Task: estimate the PET-OMAD-S (machine-learned potential) result for In4 P1 Sb3 in P-43m.
Answer: formation energy -0.1 eV/atom

Task: estimate the r2SCAN result for an ultrathin sheet of Mn1 S2 (remark: not the ground state).
Answer: magnetic moment 1.0 μB/atom

Q: What does PBEsol give for a sheet of WS2 (two layers, parallel, S over S)?
A: The ionization potential is 5.6 eV.

Q: What does PET-OMAD-S (machine-learned potential) give for As2 Li1 Na1 Se4 in Cm (1 + 1 superlattice)?
A: The formation energy is -0.5 eV/atom.

Task: estimate the r2SCAN result for Mn1 Pt1 Te2 in Pmma.
Answer: magnetic moment 0.9 μB/atom

Q: What does LDA give for an ultrathin sheet of Hf1 Se1 Te1?
A: The density of states within about 0.2 eV of the Fermi level is 0.244 states/eV per atom.

Q: What does rev-vdW-DF2 give for HfScN2 in P4/mmm (1 + 1 superlattice)?
A: The elastic Debye temperature is 656.9 K.

Task: estimate the HSE06@PBE result for CuPt-type InAlP2.
Answer: computed band gap 2.1 eV
Experiment gives Al0.5In0.5P (alloy, F-43m) a smallest direct gap of 2.69 eV (film, 5 K).

Task: estimate the PBEsol+D3(BJ) result for Ga1 In1 Sb2 in P3m1 (1 + 1 superlattice).
Answer: computed band gap 0.0 eV
Measurements on Ga0.5In0.5Sb (alloy, F-43m) find a band gap of 0.43 eV.

Q: What does mBJ give for As2 In3 P1 in P3m1?
A: The computed band gap is 0.8 eV.
As measured, As2 In3 P1 (alloy, F-43m) has a band gap of 0.7 eV (0 K, transmission edge and photoluminescence).

Q: What does HSE06@PBE give for As1 Br1 Ca1 Mg1 in Pmm2?
A: The computed band gap is 1.7 eV.

Task: estimate the PBE result for a sheet of TaS2 (remark: doubtful: it includes the strain energy of another functional's geometry).
Answer: formation energy -1.1 eV/atom

Q: What does PBEsol give for La1 Na1 O6 Ti2 in P4/mmm (remark: doubtful)?
A: The hole mass (harmonic mean over directions) is 1.211 m_e.

Task: estimate the PBE result for Ge1 Nb1 Si1 Ti1 in Pmm2.
Answer: volume 16 Å³/atom

Task: estimate the PBEsol result for cubic perovskite LaAlO3.
Answer: formation energy -3.4 eV/atom
Experiment gives La2Al2O6 (R-3c) a formation enthalpy of -3588 kJ/mol (298 K).

Task: estimate the PBE result for an ultrathin sheet of Sb2 Sn1 Te4 (two layers, parallel, Te over a deeper Te).
Answer: ionization potential 4.7 eV

Q: What does LDA give for an ultrathin sheet of Cr2 Se2 Te1 (two layers, turned 180°, Te over Se)?
A: The magnetic moment is 1.2 μB/atom.

Task: estimate the PBE+D3(BJ) result for Mo1 S2 Se2 Ta1 in P-6m2 (2 + 2 superlattice) (remark: doubtful).
Answer: density of states within about 0.4 eV of the Fermi level 0.360 states/eV per atom

Q: What does PBEsol give for HfTi in P-6m2 (1 + 1 superlattice)?
A: The computed band gap is 0.0 eV.

Task: estimate the SevenNet-0 (machine-learned potential) result for Co1 Fe2 Ni1 Pt3 Rh1 in Pmm2 (1 + 1 superlattice).
Answer: volume 13 Å³/atom

Q: What does PBEsol give for Hf1 Si2 Ti1 in Pmc2_1 (1 + 1 superlattice)?
A: The computed band gap is 0.0 eV.

Task: estimate the r2SCAN result for C2 Hf1 N2 Zr3 in Pmm2 (2 + 2 superlattice).
Answer: density 8.416 g/cm³, mean distance to the nearest neighbour 2.274 Å, lattice constant a 3.272 Å, lattice constant b 6.551 Å, lattice constant c 9.282 Å and mean distance from N to its 6 nearest neighbours 2.327 Å

Task: estimate the PBEsol result for Pb1 S1 Se1 Sn1 in P3m1 (3 + 3 superlattice).
Answer: computed band gap 0.0 eV

Q: What does PET-MAD-S 1.6 (machine-learned potential) give for Ge1 Hf1 Si1 Ti1 in Pm?
A: The shear modulus (Hill average) is 80.38 GPa, the Young's modulus (Hill average) is 199.9 GPa, the Poisson's ratio (Hill average) is 0.243, the longitudinal speed of sound in a polycrystal is 5.363 km/s, the transverse speed of sound in a polycrystal is 3.124 km/s and the elastic Debye temperature is 405.4 K.